{"compound": "V4C2SnPb", "space_group": "P-6m2", "method": "AM05", "remark": "doubtful: the average over energy may be far from the value at the Fermi level itself, and can even change the other way", "density of states N(E) averaged over approximately E_F ± 0.2 eV [states/eV per atom]": 0.678}
{"compound": "CuGa4MnSe8", "space_group": "R3m", "system": "+3% isotropic strain within the (0001) plane", "method": "SevenNet-0 (machine-learned potential)", "strain energy [meV atom⁻¹]": 13.48, "average in-plane normal stress (+ tensile, − compressive) [GPa]": 3.199}
{"compound": "NbGeO4", "space_group": "Cmmm", "system": "-2% isotropic strain within the (001) plane", "method": "PET-OMAD-S (machine-learned potential)", "atomic volume [Å3/atom]": 10}
{"compound": "selenium(IV) oxide", "space_group": "Fm-3m", "method": "optB88-vdW", "formation energy [eV per atom]": -0.2, "observed": "SeO2 (tetragonal, P42/mbc): formation enthalpy -0.7787 eV/atom (298.15 K)"}
{"compound": "Ga5N3P2", "space_group": "R3m", "system": "-1.5% isotropic strain within the (0001) plane", "method": "BLYP", "density of states N(E) averaged over approximately E_F ± 0.2 eV [states/eV per atom]": 0.048}
{"compound": "Be2HgZn2Se5", "space_group": "R3m", "system": "uniaxially strained by -0.75% along [11-20]", "method": "r2SCAN meta-GGA", "harmonic mean of the directional hole effective masses [mₑ]": 0.490, "strain energy [meV atom⁻¹]": 0.315, "uniaxial stress (+ tensile, − compressive) [GPa]": -0.578}
{"compound": "FeRh2Al", "space_group": "P4/mmm", "system": "parallel spins", "method": "DFT (PBEsol)", "a [Å]": 2.956, "lattice parameter c [Å]": 5.970, "volumetric mass density [g/cc]": 9.190, "mean nearest-neighbor separation [Å]": 2.564}
{"compound": "AuCu", "space_group": "Pm-3m", "system": "ε_biax = +2.4% in the (001) plane, all other strains zero", "method": "LDA (VWN)", "density of states N(E) averaged over approximately E_F ± 0.2 eV [states/eV per atom]": 0.319, "mean Fermi velocity ⟨v_F⟩ [10⁵ m/s]": 10.39}
{"compound": "Ge4SSe2Te", "space_group": "P2/m", "system": "at 6 GPa", "method": "r2SCAN meta-GGA", "a [Å]": 6.715, "b lattice parameter [Å]": 3.903, "lattice parameter c [Å]": 6.746, "volumetric mass density [g/cc]": 6.066, "mean nearest-neighbor separation [Å]": 2.721, "shortest S nearest-neighbour distance [Å]": 2.708}
{"compound": "Hf2Ni2SiGe3", "space_group": "Amm2", "method": "HSE06 hybrid DFT", "atomic volume [Å3/atom]": 15}
{"compound": "Ca2Rh", "space_group": "Fm-3m", "method": "RPA@r²SCAN", "formation energy [eV per atom]": -0.1}
{"compound": "Hg5S2Te3", "space_group": "I-4m2", "method": "DFT (PBEsol)", "minimum optical phonon frequency ω_min at the Γ point (imaginary modes negative) [1/cm]": 12.66}
{"compound": "NbCu2Al", "space_group": "Fm-3m", "method": "vdW-DF-C09", "density of states N(E) averaged over approximately E_F ± 0.2 eV [states/eV per atom]": 0.735, "mean Fermi velocity ⟨v_F⟩ [10⁵ m/s]": 2.976}
{"compound": "PbSrPBr", "space_group": "R3m", "system": "uniaxially strained by +1.5% along [1-100]", "method": "mBEEF", "calculated minimum direct band gap [eV]": 1.812}
{"compound": "carbon disulphide", "space_group": "P42/mnm", "system": "at 6 GPa", "method": "r²SCAN+D3(BJ)", "atomic volume [Å3/atom]": 19}
{"compound": "TiCoNiCu", "space_group": "Pmmm", "method": "PBEsol+SOC", "calculated VBM–CBM gap [eV]": 0.0}
{"compound": "CuAg3Si2Se6", "space_group": "P1", "system": "at 4 GPa", "method": "HSE06 hybrid DFT", "calculated VBM–CBM gap [eV]": 1.3}
{"compound": "Hf2MnIr2NiAl2", "space_group": "P-4m2", "method": "PET-OMat-S (machine-learned potential)", "atomic volume [Å3/atom]": 15}
{"compound": "bcc niobium metal", "system": "uniaxially strained by -1% along [001]", "method": "PBEsol+SOC", "atomic volume [Å3/atom]": 18, "observed": "unstrained Nb (Im-3m): volume 18.07 Å³/atom (diffraction)"}
{"compound": "CrCo3", "space_group": "I4/mmm", "system": "+1% isotropic strain within the (001) plane", "method": "DFT (PBEsol)", "remark": "doubtful", "density of states N(E) averaged over approximately E_F ± 0.2 eV [states/eV per atom]": 1.237, "mean Fermi velocity ⟨v_F⟩ [10⁵ m/s]": 2.447, "DOS spin polarization near E_F [%]": -25.97, "maximum local spin moment [μB]": 1.011, "strain energy [meV atom⁻¹]": 2.318, "average in-plane normal stress (+ tensile, − compressive) [GPa]": 3.590}
{"compound": "In4SiO8", "space_group": "C2/m", "method": "r2SCAN meta-GGA", "atomic volume [Å3/atom]": 13}
{"compound": "Co3Ga", "space_group": "Pm-3m", "system": "+2% biaxial strain in the (001) plane, other dimensions held", "method": "DFT (PBEsol)", "orbital moment m_orb of the most strongly magnetic element [μB]": 0.091, "strain energy [meV atom⁻¹]": 11.20, "average in-plane normal stress (+ tensile, − compressive) [GPa]": 7.886}
{"compound": "Nb2TiTa2C5", "space_group": "R3m", "system": "at 4 GPa", "method": "PET-MAD-S 1.6 (machine-learned potential)", "atomic volume [Å3/atom]": 11}
{"compound": "HgCuSSe", "space_group": "P3m1", "method": "DFT (PBEsol)", "formation energy [eV per atom]": -0.1}